First-principles data

Task: estimate the TASK result for WMo2Ni2 (#107) (uniaxial [001] strain of -2.4%, laterally clamped).
Answer: density of states within about 0.2 eV of the Fermi level 0.290 states/eV per atom

Task: estimate the MACE-MPA-0 (machine-learned potential) result for Ti5Al2CN2 (#166).
Answer: volume 12.7 Å³/atom

Task: estimate the r2SCAN result for MnCu2Ga (#225) (starting from the Fm-3m structure).
Answer: bulk modulus 130 GPa

Q: What does MACE-MPA-0 (machine-learned potential) give for Sr2Pt3Ag4 (#69)?
A: The volume is 21.0 Å³/atom.

In experiments on FeB2 (P6/mmm), the volume is 8.12 Å³/atom (diffraction).
Task: estimate the vdW-DF2 result for iron diboride (#191) (remark: doubtful: it relaxed to a cell whose proportions differ from the given one's by over 8%).
Answer: volume 7.7 Å³/atom

Q: What does r²SCAN-L give for Lu2CS (#166)?
A: The volume is 17.4 Å³/atom.

Task: estimate the r²SCAN+rVV10 result for PtCoNiSi6 (Imm2).
Answer: calculated band gap 0.00 eV

Q: What does LDA give for a 2D form of Ge2SSe (remark: without LO-TO splitting)?
A: The highest zone-center phonon is 308 cm-1.

Task: estimate the MACE-MPA-0 (machine-learned potential) result for In2Ga3P5 (#44) (remark: without LO-TO splitting).
Answer: highest zone-center phonon 349 cm-1

Q: What does r²SCAN+SOC give for Y2GeC (#194)?
A: The formation energy is -0.63 eV/atom.

Q: What does r2SCAN give for Ti3Ni4Ge2Si2 (Immm) (+2% biaxial strain in the (001) plane)?
A: The density of states within about 0.4 eV of the Fermi level is 0.507 states/eV per atom, the energy relative to the unstrained cell is 11.28 meV/atom and the mean in-plane stress, positive in tension is 6.747 GPa.

Experimentally, unstrained NbSe2 (P63/mmc) has a band gap of 0 eV (a metal, no gap).
Q: What does HSE06+D3(BJ) give for 1T-niobium(IV) selenide (-2.4% axial strain in the [11-20] direction)?
A: The calculated band gap is 0.00 eV.